boron monoarsenide in R-3m | B1WC | computed bandgap energy: 1.00 eV [measured: BAs (zincblende, F-43m): band gap 1.83 eV (single crystal, UV-Vis transmission)]
ordered Pd3AuZn1.5Cd0.5 in I4mm | hybrid DFT (HSE06) | computed bandgap energy: 0.00 eV
kotulskite (palladium monotelluride), -1.2% uniaxial strain along [1-100] | DFT-LDA | computed bandgap energy: 0.00 eV [measured: unstrained PdTe (P63/mmc): band gap 0 eV (a metal, no gap)]
CoGe4 in Ccce | DFT (PBEsol) | computed bandgap energy: 0.00 eV
TaPbF6 in R-3 | hybrid DFT (HSE06) | computed bandgap energy: 0.00 eV
In4AsSb3 in R3m | hybrid DFT (HSE06) | computed bandgap energy: 0.00 eV
wurtzite-derived Mg2PN3, +1% uniaxial strain along [001], other dimensions held | BLYP | computed bandgap energy: 3.62 eV [measured: unstrained Mg2PN3 (Cmc21): band gap 5.0 eV (powder, diffuse reflectance)]
tetragonal SiS2 in I-42d, +1.6% biaxial strain in the (100) plane, other dimensions held | sX-LDA | computed bandgap energy: 3.82 eV
AlSc3C in Cmmm, on the lattice of Sc3AlO | DFT (PBEsol) | computed bandgap energy: 0.00 eV
AlCuMo2 in P4/mmm, on the lattice of Ti2CuAl | HSE03 | computed bandgap energy: 0.00 eV
ScBa2O3F in P4/nmm, -1.6% uniaxial strain along [001] | HSEsol | computed bandgap energy: 5.10 eV
GaAgGeSeS3 in P1, on the lattice of NaGaGeSeS3 | DFT (PBEsol) | computed bandgap energy: 1.25 eV